- Mn$_6$Fe$_2$NbN$_9$ in C2/m, No. 12: DFT (r2SCAN) volume 9 Å³ per atom
- HgMo2Te4 in P-3m1: r²SCAN+rVV10 volume 27 Å³ per atom
- Ca2Mn2O5 in Pbam: r²SCAN+U volume 11 Å³ per atom
- V$_2$TeO$_7$ in P2$_1$3, No. 198: DFT (r2SCAN) volume 17 Å³ per atom
- PtTe$_3$ in P$\bar{3}$m1, No. 164: r²SCAN+rVV10 volume 27 Å³ per atom
- MgAl$_2$GeP$_4$ in Pc, No. 7: DFT (r2SCAN) volume 21 Å³ per atom
- Sr4SiTeSe in I212121: r²SCAN+rVV10 volume 32 Å³ per atom
- H-type La2Si2O7 in P-1: DFT (r2SCAN) volume 13 Å³ per atom; vs observed: volume = 13.17 Å³/atom (diffraction)